{"compound": "monoclinic CsCdInTe3", "space_group": "#15", "experimental value": "band gap = 1.78 eV (monoclinic)", "method": "DFT-PBEsol", "calculated band-gap energy [eV]": 1.26}
{"compound": "iseite (Mn2Mo3O8)", "experimental value": "volume = 11.50 Å³/atom (diffraction)", "method": "HSEsol", "volume [Å³/atom]": 11.1}